Simulation summary

| Formula | Space group | System | Theory | Result | expt. |
|---|---|---|---|---|---|
| Ti₃Po₂O₁₀ | C2/c | - | r²SCAN | calculated E_gap 2.95 eV | - |
| molybdenum sulfide selenide | P-3m1 | - | r2SCAN+rVV10 | ΔE_f -0.86 eV per atom | - |
| Cu₂CdGeTe₃S | Cm | - | r2SCAN+rVV10 | ΔE_f -0.26 eV per atom | - |
| SrYBi₃Nb₂O₁₁Te | P2₁ | - | r2SCANh | ΔE_f -2.40 eV per atom | - |
| Cu₃O₄ | P2₁/c | - | r2SCAN+U | mass density 6.01 g/cc; formation energy with respect to competing phases 79 meV per atom | - |
| tetragonal WSi2 | I4/mmm | (110) surface | r²SCAN | surface formation energy 2.44 J m-2 | - |
| Nb₃Tc₂Ru₂Zn₂ | I4/mmm | spin-orbit: if heavy | phonons alone in r2SCAN, at 300 K | resistivity due to phonon scattering at room temperature, calculated with the r2SCAN functional and any correction for spin-orbit interaction 19.38 μΩ·cm; conduction-electron mean free path at room temperature calculated with r2SCAN plus any correction for spin-orbit interaction 10.8 nm | - |
| KCd₆ScTe₈ | P-3m1 | - | r2SCAN+rVV10 | mass density 5.41 g/cc; formation energy with respect to competing phases 23 meV per atom; E_coh 2.81 eV per atom | - |
| tantalum diselenide | C2/m | - | optB86b-vdW | mass density 8.62 g/cc; formation energy with respect to competing phases 10 meV per atom; N(E_F) 0.43 per eV per atom | TaSe2 (α): density = 8.6 g/cm³ |
| Al₂H₃F₃(01-15) surface | R32 | - | r²SCAN | surface formation energy 0.79 J m-2 | - |
| silver titanate | P6₃ | - | r2SCAN+U | cell volume per atom 13.3 Å^3/atom | Ag2TiO3 (C2/c): volume = 13.18 Å³/atom (diffraction) |
| MoNS | R-3m | - | r2SCAN+rVV10 | cell volume per atom 13.6 Å^3/atom | - |
| RaBaSi | Pnma | - | r²SCAN | mass density 5.36 g/cc; E_coh 3.10 eV per atom | - |
| Al2GeTe | I-42d | - | r²SCAN | mass density 3.96 g/cc; formation energy with respect to competing phases -5 meV per atom; E_coh 3.60 eV per atom | - |
| Mg₂Hf₃O₈(100) surface | P4₃32 | - | r²SCAN | E_vac − E_VBM 5.94 eV | - |
| spinel Cu₂GeO₄ | - | - | r2SCAN+U | shear modulus μ 61 GPa; E-modulus 157 GPa | - |